Calculated properties

Within HSE06, Cd substituting for Ag in LiAgAl2Se4 [I-4] (1 in 4) is found to have a calculated largest gap near E_F of 2.675 eV and a calculated energy separation between the highest filled and lowest empty states of 0.000 eV.
Substitutional Sn on the Bi site (Sn_Bi) in BiAgBaSe₃ [P2₁/m] (substitution level 1/4) was studied in optB88-vdW, where its calculated largest gap near E_F equals 0.712 eV and its calculated energy separation between the highest filled and lowest empty states equals 0.000 eV.
A neutral I monovacancy (V_I) (next to 1 Ge and 2 Sr) in a sheet of SrGe₂I₆ (periodic cell with 27 atoms) was studied in GAM, where its calculated largest gap near E_F equals 1.205 eV and its calculated energy separation between the highest filled and lowest empty states equals 0.794 eV.
Substitutional As on the S site (As_S) (next to 2 Mo and 1 W) in Mo₃WS₄Se₄ [Imm2] (As doping level: 6.25%) was studied in r²SCAN+rVV10, where its calculated largest gap near E_F equals 0.808 eV and its calculated energy separation between the highest filled and lowest empty states equals 0.000 eV.
A neutral Se monovacancy (V_Se) (site 2 of 2) in Zn₄Se₃Te [Amm2] (periodic cell with 32 atoms) was studied in HSE06, where its calculated largest gap near E_F equals 2.130 eV and its calculated energy separation between the highest filled and lowest empty states equals 2.130 eV.
Substitutional W on the Mo site (W_Mo) in MoHf₂O₆ [P1̄] (substitution level 1/4) was studied in HISS (remark: doubtful: the cell's symmetry or starting geometry may have kept it from a lower structure), where its calculated largest gap near E_F equals 1.363 eV and its calculated energy separation between the highest filled and lowest empty states equals 0.077 eV.
Within HSE06, a neutral Ag interstitial in FrAgGeF6 [P312] (27-atom cell) is found to have a calculated largest gap near E_F of 2.674 eV, a calculated energy separation between the highest filled and lowest empty states of 0.835 eV, a net μ_spin per cell of 1 Bohr magnetons and a highest spin magnetic moment among all atomic sites of 0.328 Bohr magnetons.
A neutral H interstitial defect (Hᵢ) in KICl₂ [R3̄m] (periodic cell with 28 atoms) was studied in M05-2X, where its calculated largest gap near E_F equals 4.964 eV, its calculated energy separation between the highest filled and lowest empty states equals 4.964 eV, its net μ_spin per cell equals 1 Bohr magnetons and its highest spin magnetic moment among all atomic sites equals 0.540 Bohr magnetons.
Within r²SCAN+D3(BJ), substitutional Te on the Se site (Te_Se) (site 1 of 6) in Zn₅CdSe₆ [Cm] (substitution level 1/18) is found to have a calculated largest gap near E_F of 1.701 eV and a calculated energy separation between the highest filled and lowest empty states of 1.701 eV. When undoped Zn5CdSe6 (alloy, F-43m) is measured, the band gap is 2.43 eV (295 K, free-exciton photoluminescence).
A neutral Se monovacancy (V_Se) (site 3 of 6) in β-KP₂SbSe₆ (periodic cell with 40 atoms) was studied in HSE06, where its calculated largest gap near E_F equals 2.206 eV and its calculated energy separation between the highest filled and lowest empty states equals 2.206 eV.
Within PBEsol, Ta substituting for Zr in Ba3Zr2PbO9 [P-3m1] (1 in 6) is found to have a calculated largest gap near E_F of 2.455 eV and a calculated energy separation between the highest filled and lowest empty states of 0.000 eV.
Substitutional As on the Se site (As_Se) in AlGaCu₂Se₄ [I4̄2m] (substitution level 1/16) was studied in HSE06, where its calculated largest gap near E_F equals 0.952 eV and its calculated energy separation between the highest filled and lowest empty states equals 0.000 eV. In the lab, undoped CuAl0.5Ga0.5Se2 (alloy) shows a band gap of 2.21 eV (single crystal, 10 K, from A exciton series, wavelength-modulated reflectivity).
BaGe₃Se₄ [Pm] was studied in RS-DDH, where its calculated largest gap near E_F equals 0.981 eV and its calculated energy separation between the highest filled and lowest empty states equals 0.981 eV.
Within PBEsol, Al substituting for Ge in MnGeN2 [Pna21] (1 in 8) is found to have a calculated largest gap near E_F of 0.908 eV and a calculated energy separation between the highest filled and lowest empty states of 0.000 eV. When undoped MnGeN2 (Pna21) is measured, the band gap is 2.5 eV (powder, diffuse reflectance).
A neutral Ni monovacancy (V_Ni) (site 2 of 2) in Ni₃Se₄O₁₀Cl₂ [C2/m] (periodic cell with 38 atoms) was studied in r²SCANh (remark: not the ground state), where its calculated largest gap near E_F equals 2.161 eV, its calculated energy separation between the highest filled and lowest empty states equals 0.826 eV, its net μ_spin per cell equals 8 Bohr magnetons and its highest spin magnetic moment among all atomic sites equals 1.722 Bohr magnetons.
Substitutional Ba on the Cs site (Ba_Cs) (5-fold site) in MnCs₃O₃ [P1] (substitution level 1/12) was studied in HSE06, where its calculated largest gap near E_F equals 1.982 eV, its calculated energy separation between the highest filled and lowest empty states equals 0.600 eV, its net μ_spin per cell equals 1 Bohr magnetons and its highest spin magnetic moment among all atomic sites equals 3.344 Bohr magnetons.
A neutral O monovacancy (V_O) (site 1 of 2) in HCrO₂ [Cc] (periodic cell with 32 atoms) was studied in MS-PBEl, where its calculated largest gap near E_F equals 1.567 eV and its calculated energy separation between the highest filled and lowest empty states equals 1.567 eV. Experiment gives HCrO2 (phase not stated) an optical gap of 3.0 eV (n-type inner layer of passive film on Cr, pH 8.5 buffer, photocurrent spectroscopy).
A neutral Na monovacancy (V_Na) (next to 3 S and 3 Se) in Nb₂Na₂Se₃S [P3m1] (periodic cell with 32 atoms) was studied in HSE12, where its calculated largest gap near E_F equals 0.879 eV and its calculated energy separation between the highest filled and lowest empty states equals 0.000 eV.
Within r2SCAN, substitutional Hg on the In site (Hg_In) (site 1 of 4) in Al₂GaIn₄N₇ [Cm] (substitution level 1/8) (remark: doubtful) is found to have a calculated largest gap near E_F of 0.712 eV.
Within TM, substitutional Sb on the Te site (Sb_Te) (3-fold site) in AgYBaTe₃ [Cmcm] (substitution level 1/18) is found to have a calculated largest gap near E_F of 0.672 eV and a calculated energy separation between the highest filled and lowest empty states of 0.000 eV.
Within HSEsol, substitutional P on the N site (P_N) (next to 2 Al and 4 Y) in AlSc₂Y₃N₆ [Cm] (P doping level: 4.17%) is found to have a calculated largest gap near E_F of 1.154 eV and a calculated energy separation between the highest filled and lowest empty states of 1.154 eV.
Substitutional N on the O site (N_O) (6-fold site) in tetragonal TiSrO₃ (N doping level: 16.7%) was studied in PBEsol+U, where its calculated largest gap near E_F equals 1.040 eV and its calculated energy separation between the highest filled and lowest empty states equals 0.000 eV. As measured, undoped TiSrO3 (perovskite, I4/mcm) has a band gap of 3.22 eV (single crystal, 8 K, photoluminescence).
Within HSE06, substitutional Ti on the Zr site (Ti_Zr) (next to 6 S) in a sheet of Zr₂Hf₃S₈Te₂ (substitution level 1/4) is found to have a calculated largest gap near E_F of 0.250 eV and a calculated energy separation between the highest filled and lowest empty states of 0.250 eV.
Within HSE06, substitutional Br on the I site (Br_I) (next to 3 Cs, 1 In and 2 Rb) in InRbCs₂I₄ [P2/m] (substitution level 1/16) is found to have a calculated largest gap near E_F of 3.695 eV and a calculated energy separation between the highest filled and lowest empty states of 3.695 eV.